DFT results

Compound  Space group  Functional  Remark  Volume [Å³/atom]  measured
Y2Se2Te  Immm  r2SCAN  -  32.2  -
PtCoRh₄Al₆  Amm2, No. 38  PET-OMat-S (machine-learned potential)  -  13.4  -
Sr₄MgZnSb₂As₂  Cm, No. 8  r2SCAN  -  30.7  -
PtB  P3̄m1, No. 164  r2SCAN  -  11.6  PtB (P63/mmc): volume = 9.91 Å³/atom (diffraction)
HfPd₄Zn₅  P4/mmm, No. 123  r2SCAN  -  14.7  -
MgZn₂SSe₂  Cm, No. 8  HSE06  -  23.0  -
CaAg₃In  I4mm, No. 107  PBEsol  -  21.9  -
Ba₄SnPbBi₅  Pm, No. 6  r2SCAN  -  38.8  -
GaSb  Fm-3m  PBEsol  -  23.1  -
Sr₂V₂O₇  C2/m, No. 12  CHGNet 0.3.0 (machine-learned potential)  -  17.3  Sr2V2O7 (P41): volume = 14.50 Å³/atom (diffraction)
Mo₃Se₄Te₂  Cm, No. 8  r2SCAN+rVV10  -  22.3  -
oP10-CrB₄  -  r2SCAN+rVV10  -  7.3  CrB4 (Immm): volume = 7.45 Å³/atom (diffraction)
Fe2CoPt  I-4m2  SevenNet-l3i5 (machine-learned potential)  -  12.5  -
NiZnAl₄  I4₁/amd, No. 141  r2SCAN  -  16.0  -
NaO  Immm, No. 71  r2SCAN  -  12.9  NaO (P-62m): volume = 12.48 Å³/atom (diffraction)
SrAu2Ga  P63/mmc  PET-OMAD-S (machine-learned potential)  -  22.8  -
Ni₃Fe₂Co  P1, No. 1  PBEsol  -  10.7  -
FeCoPt  P6̄m2, No. 187  PBEsol  -  12.5  -
W₅MoAl₂  P4̄m2, No. 115  HSE03+SOC  -  15.3  -
Sn₃S₄Se₂  C2/m, No. 12  rev-vdW-DF2  -  24.2  -
Ba₅Zn₄Cd₂  Amm2, No. 38  PET-OMat-S (machine-learned potential)  -  33.9  -
TlInCdGeSe₄  I222, No. 23  PBEsol  -  25.9  -
SrAgBi  R3̄m, No. 166  SevenNet-0 (machine-learned potential)  -  30.8  SrAgBi (P63/mmc): volume = 29.10 Å³/atom (diffraction)
TaNi₅PdAl  P4/mmm, No. 123  EAM (force field)  -  12.9  -
Ca₂Rh₂Fe₂AsP₃  C2, No. 5  r2SCAN  -  15.6  -
GeSeTe  P3m1, No. 156  r2SCAN+D3(BJ)  -  25.5  -
3R-WS2  R3m  GFN1-xTB (tight binding)  doubtful: it relaxed to a cell whose proportions differ from the given one's by over 8%  16.9  volume = 17.74 Å³/atom (diffraction)
K₂O₆IBr  R3m, No. 160  SevenNet-0 (machine-learned potential)  -  18.9  -
ScPd₂Cu  Fmmm, No. 69  r2SCAN  -  15.2  -
HfZrSbAs  P3̄m1, No. 164  r2SCAN  -  22.0  -
PtS  Fm3̄m, No. 225  GFN1-xTB (tight binding)  -  17.0  PtS (P42/mmc): volume = 18.36 Å³/atom (diffraction)
HfZrWIr  F4̄3m, No. 216  r2SCAN-L  -  18.0  -